Simulation summary

compound  space group  case  functional  result  measured
BeAl2TeSe3  P1  -  GGA-PBEsol  polycrystalline shear wave velocity 2.555 km s⁻¹; Debye temperature (elastic) 294.9 K  -
CaRbCsF$_{4}$  I4mm  -  GGA-PBEsol  lowest ω$_{opt}$(Γ) (< 0 if imaginary) 40.57 cm⁻¹; direction-averaged optical dielectric constant 2.255; direction-averaged n(0) 1.502; optical birefringence (extraordinary minus ordinary) 0.006  -
K3RbBr4  Cmmm  -  GGA-PBEsol  K$_{0}$ 15 GPa  -
In4GaN3As2  R3m  -  PET-MAD-S 1.6 (machine-learned potential)  volume 19 Å3/atom  -
Pd$_{2}$LaSrP$_{2}$  P$\bar{3}$m1  -  r2SCAN meta-GGA  formation energy from the elements -1.3 eV atom⁻¹  -
Sr2SnO4  Cmce  -2% biaxial strain in the (100) plane  HSE06 hybrid DFT  distance from O to its farthest first-shell neighbor 2.045 Å; ε$_{⊥}$ (normal to the (100) plane) 1.643 %  -
CaBaOSe  P6$_{3}$mc  same cell size and shape as BaCaOS  r2SCAN meta-GGA  lowest ω$_{opt}$(Γ) (< 0 if imaginary) 50.84 cm⁻¹; direction-averaged optical dielectric constant 3.961; direction-averaged n(0) 1.990; optical birefringence (extraordinary minus ordinary) -0.013  -
CuIrHf  Cmcm  under biaxial strain of -0.8% in the (010) plane  vdW-DF3-opt1  volume 16 Å3/atom  -
silver bismuthate  C2/m  -  r2SCAN meta-GGA  volume 15 Å3/atom  AgBiO3 (R-3): volume = 14.81 Å³/atom (diffraction)
Ga$_{3}$AlN$_{2}$Sb$_{2}$  P3m1  -  DFT-LDA  formation energy from the elements -0.3 eV atom⁻¹  -
Fr2Li3I4Br  C2/m  -  r²SCAN+D3(BJ)-ATM  hole eff. mass (directional harmonic avg.) 1.152 mₑ; alloy formation enthalpy from the C2/m parent compounds Fr$_{2}$Li$_{3}$I$_{5}$ and Fr$_{2}$Li$_{3}$Br$_{5}$ -7.791 meV atom⁻¹  -
BaAg2S2  I4/mmm  -  PET-OMAD-S (machine-learned potential)  C44 18.94 GPa; Voigt-Reuss-Hill Poisson ratio ν$_{VRH}$ 0.316; longitudinal wave speed c$_{L}$ in a polycrystal 3.850 km s⁻¹; polycrystalline shear wave velocity 1.998 km s⁻¹; Debye temperature (elastic) 238.9 K  -